DFT results

1. Heusler Co$_{2}$FeSi, uniaxially strained by -1.5% along [111]: PBEsol+SOC magnetic moment per atom 1.3 μB/atom; vs measured: unstrained Co2FeSi (L2_1 Heusler, Fm-3m): saturation moment per atom = 1.492 μB (5 K, SQUID magnetometry)
2. Fe2CoPd3Ni2 [R3m]: DFT-r2SCAN magnetic moment per atom 1.3 μB/atom
3. Cu$_{2}$MnHfS$_{4}$ [#121], +2% biaxial strain parallel to (010), zero out-of-plane strain: DFT-r2SCAN magnetic moment per atom 0.0 μB/atom
4. K$_{2}$MnS$_{2}$ [#72], uniaxially strained by -0.75% along [100]: LAK magnetic moment per atom 1.0 μB/atom
5. Co5Te8 [C2/m]: DFT-r2SCAN magnetic moment per atom 0.2 μB/atom
6. FePt4PdAs [P4/mmm], on the lattice of FePt4PdP: DFT (LDA) magnetic moment per atom 0.0 μB/atom
7. Sr$_{2}$IrInO$_{6}$ [#12], -0.75% biaxial strain parallel to (001): DFT-HSE06 magnetic moment per atom 0.2 μB/atom
8. Cr$_{3}$RuAl$_{4}$ [#123]: DFT-PBEsol magnetic moment per atom 1.0 μB/atom
9. Mn$_{6}$Ga$_{2}$C [#225]: DFT-PBEsol magnetic moment per atom 1.3 μB/atom
10. BaTi$_{2}$AlO$_{6}$ [#8]: DFT-HSE06 magnetic moment per atom 0.1 μB/atom
11. Fe$_{8}$Pt$_{6}$CoPd [#2], at a pressure of 10 GPa: DFT-PBEsol magnetic moment per atom 1.6 μB/atom
12. Gd$_{4}$SnPTe$_{2}$ [#65], P2/m ordering, 62% unlike pairs: DFT-HSE06 magnetic moment per atom 3.6 μB/atom